Computed values

With r2SCAN+rVV10, we obtain for Y(OH)$_{2}$I (P2$_{1}$/m) a computed direct band gap with SOC of 2.75 eV.
Calculations on Tl3GaBr6 (Cmc21) with r2SCAN+rVV10 yield a computed direct band gap with SOC of 2.99 eV.
Calculations on BiZnF5 (P21/c) with r²SCAN yield a computed direct band gap with SOC of 4.50 eV.
With r2SCAN+rVV10, we obtain for AgTeBr (P21/m) a computed direct band gap with SOC of 0.34 eV.
With r2SCAN+rVV10, we obtain for K$_{2}$HgThI$_{6}$ (R3) a computed direct band gap with SOC of 2.92 eV.
Calculations on Cs$_{3}$ScSb$_{2}$ (Ibam) with r2SCAN+rVV10 yield a computed direct band gap with SOC of 0.97 eV.
Calculations on TiO(IO$_{3}$)$_{2}$ (Cmc2$_{1}$) with r2SCAN+rVV10 yield a computed direct band gap with SOC of 2.80 eV.
Calculations on PbCrO4 (Pnma) with r²SCAN yield a computed direct band gap with SOC of 1.98 eV. When PbCrO4 (monazite, monoclinic P21/n, P21/c) is measured, the band gap is 2.3 eV (optical absorption).
Calculations on LiGaSnF6 (P312) with r²SCAN yield a computed direct band gap with SOC of 4.36 eV.
Calculations on Rb$_{3}$PaGe$_{2}$O$_{8}$ (P-3m1) with r²SCAN yield a computed direct band gap with SOC of 2.84 eV.
Calculations on PtSBr$_{2}$ (P-1) with r2SCAN+rVV10 yield a computed direct band gap with SOC of 1.57 eV.
With r²SCAN, we obtain for Sb$_{3}$O$_{4}$F (Cc) a computed direct band gap with SOC of 3.12 eV.